Computed values

PBE run on PdK2Cl6 (Fm-3m) finished: cell parameter a = 9.913 angstrom, volumetric mass density = 2.709 g/cm^3, average nearest-neighbor distance = 2.603 angstrom, minimum atomic pair distance r_min = 2.344 angstrom; vs experiment: a = 9.74 Å (K2PtCl6 type)
HSE06@PBE run on 1T-HfSe2, freestanding sheet, 2 layers finished: ionization energy = 5.98 eV
PBE run on W3Ge2Si4 (C2/m) finished: D(E) averaged from about 0.2 eV below to about 0.2 eV above EF = 0.149 states/eV per atom, Hill-averaged shear modulus GH = 170.0 GPa, Young's modulus (Voigt–Reuss–Hill average) = 397.9 GPa
PBEsol run on Mg6CdHgZn4O12 (P1) finished: conduction-band effective mass = 0.24 mₑ
PBE+D3(BJ) run on MoWSe3Te (P3m1), Se_W^0 defect (next to 6 Se), 36-atom cell finished: total spin magnetic moment of the cell = 0.082 μ_B, largest local magnetic moment (spin contribution) = 0.027 μ_B
TPSS run on Ga2AlIn2As5 (P1) (remark: doubtful: it includes the strain energy of another functional's geometry) finished: E_f = -0.30 eV/atom
MACE-MPA-0+D3(BJ) (machine-learned potential) run on Ta2InScO8 (P2) finished: Hill-averaged shear modulus GH = 67.82 GPa, Young's modulus (Voigt–Reuss–Hill average) = 179.7 GPa, ω_max(Γ) of the simulation cell = 806.3 cm⁻¹, formation energy referenced to the P2/c phases of InTaO4 and ScTaO4 = 6.052 meV/atom, νH = 0.325, polycrystalline longitudinal sound velocity = 5.914 km s⁻¹
r2SCAN run on AlGa5N6 (Cm), In_Ga defect (site 2 of 5), 1 in 20 finished: substitution energy E_sub = 1.62 eV
PET-OMAD-S (machine-learned potential) run on InAgHf4(100) surface (C2/m), 17.5 Å film finished: surface energy per unit area = 2.43 J m⁻²
MACE-MPA-0+D3(BJ) (machine-learned potential) run on SiGeCO6 (P2) finished: volume = 12.3 Å³ per atom
r2SCAN run on NiAs-type CuSn(11-20) surface, 8.2 Å film finished: computed bandgap energy = 0.00 eV
r2SCAN+D3(BJ) run on Na3BSeS2 (C2/c) finished: formation energy referenced to the C2/c phases of Na3BS3 and Na3BSe3 = 3.574 meV/atom
PBEsol run on ZnLi2Si3(11-20) surface (P3m1), 6.1 Å film finished: workfunction = 4.23 eV
HSE06 run on SnZrS4 (P2/m), freestanding sheet, 3 layers finished: ionization energy = 7.23 eV
HSEsol run on 4H-SnS2 (P63mc), sheet, 3 layers finished: computed bandgap energy = 2.06 eV; vs experiment: bulk SnS2 (4-layer polytype, P63mc): band gap = 2.22 eV (optical absorption)
PBE run on B2 RuAl (Pm-3m) finished: D(E) averaged from about 0.4 eV below to about 0.4 eV above EF = 0.755 states/eV per atom